First-principles data

When 1T-titanium disulphide (#164) (+1.5% biaxial strain in the (0001) plane) is calculated with DFT-PBE (remark: doubtful: the average over energy may be far from the value at the Fermi level itself, and can even change the other way), the electronic DOS in a window of about ±0.4 eV centered on the Fermi energy is 0.206 states/eV per atom.
We ran DFT-r2SCAN on HfTi2N3 (#164) and found that its electronic DOS in a window of about ±0.4 eV centered on the Fermi energy is 0.350 states/eV per atom.
We ran AM05 on Sn2GeSi7 (#8) and found that its electronic DOS in a window of about ±0.4 eV centered on the Fermi energy is 0.094 states/eV per atom.
We ran DFT-PBEsol on CaSb2 (P21/m) and found that its electronic DOS in a window of about ±0.4 eV centered on the Fermi energy is 0.295 states/eV per atom.
When Na2Re2AsP (#99) (+3% biaxial strain in the (001) plane) is calculated with rSCAN, the electronic DOS in a window of about ±0.4 eV centered on the Fermi energy is 0.524 states/eV per atom.
When Cu3Zn2Pd (#164) is calculated with WC, the electronic DOS in a window of about ±0.4 eV centered on the Fermi energy is 0.314 states/eV per atom.
We ran DFT (LDA) on C49 titanium disilicide (#63) and found that its electronic DOS in a window of about ±0.4 eV centered on the Fermi energy is 0.279 states/eV per atom.
When a substitutional boron impurity at the nitrogen site (B_N) in B1 zirconium(III) nitride (B doping level: 25%) is calculated with DFT-PBE, the electronic DOS in a window of about ±0.4 eV centered on the Fermi energy is 0.301 states/eV per atom.
When a magnesium substitutional (Mg_Ti) in alpha-titanium (#194) (Mg doping level: 6.25%) is calculated with DFT-r2SCAN, the electronic DOS in a window of about ±0.4 eV centered on the Fermi energy is 1.081 states/eV per atom.
When Ti3TaSi8 (Amm2) is calculated with revPBE, the electronic DOS in a window of about ±0.4 eV centered on the Fermi energy is 0.354 states/eV per atom.
We ran revPBE on HfTiH4 (R-3m) and found that its electronic DOS in a window of about ±0.4 eV centered on the Fermi energy is 0.386 states/eV per atom.
We ran revTPSS on a neutral titanium vacancy (V_Ti) (site 3 of 3) in HfTi3Si4 (#6) (32-atom supercell) and found that its electronic DOS in a window of about ±0.4 eV centered on the Fermi energy is 0.439 states/eV per atom.
We ran rev-vdW-DF2 on Hf4S4Te3Se (Cm) and found that its electronic DOS in a window of about ±0.4 eV centered on the Fermi energy is 0.131 states/eV per atom.
We ran DFT-PBE on neutral antisite tellurium on the tantalum sublattice (Te_Ta) in TaMoS2Te2 (#187) (24-atom supercell) (remark: doubtful) and found that its electronic DOS in a window of about ±0.4 eV centered on the Fermi energy is 0.377 states/eV per atom.
When Ge3C (R3m) is calculated with AM05, the electronic DOS in a window of about ±0.4 eV centered on the Fermi energy is 0.141 states/eV per atom.
We ran DFT-PBE on Pd5CdAs (#123) and found that its electronic DOS in a window of about ±0.4 eV centered on the Fermi energy is 0.379 states/eV per atom.
We ran optB88-vdW on neutral antisite silicon on the tantalum sublattice (Si_Ta) in Ta2NbSi6 (#21) (36-atom supercell) and found that its electronic DOS in a window of about ±0.4 eV centered on the Fermi energy is 0.313 states/eV per atom.
We ran DFT-PBEsol on a substitutional sulfur impurity at the carbon site (S_C) in hafnium(IV) carbide (#139) (biaxial ε∥ = +1% on (001), doping level 1/16) and found that its electronic DOS in a window of about ±0.4 eV centered on the Fermi energy is 0.173 states/eV per atom.
We ran DFT-PBE on a substitutional indium impurity at the tin site (In_Sn) (next to 2 Pb and 2 Sn) in Sn2PbSi (#25) (In doping level: 12.5%) and found that its electronic DOS in a window of about ±0.4 eV centered on the Fermi energy is 0.249 states/eV per atom.
We ran optB88-vdW on a substitutional niobium impurity at the tantalum site (Nb_Ta) (next to 3 C) in Ta4CN (#164) (substituted fraction x = 1/16) and found that its electronic DOS in a window of about ±0.4 eV centered on the Fermi energy is 0.363 states/eV per atom.
We ran DFT-r2SCAN on Au3In (Pmmn) and found that its electronic DOS in a window of about ±0.4 eV centered on the Fermi energy is 0.292 states/eV per atom.
We ran LDA+SOC on ZrBr3 (P63/mcm) (remark: doubtful) and found that its electronic DOS in a window of about ±0.4 eV centered on the Fermi energy is 0.345 states/eV per atom.
When neutral antisite niobium on the germanium sublattice (Nb_Ge) in niobium digermanide (#153) (27-atom supercell) is calculated with vdW-DF-cx, the electronic DOS in a window of about ±0.4 eV centered on the Fermi energy is 0.389 states/eV per atom.
We ran DFT (LDA) on NaFe4Sb12 skutterudite and found that its electronic DOS in a window of about ±0.4 eV centered on the Fermi energy is 0.685 states/eV per atom, its near-EF spin polarization is -65.58 % and its maximum local spin moment is 0.879 μ_B. In experiments on it, the ordered moment is 0.25 μB (for Fe).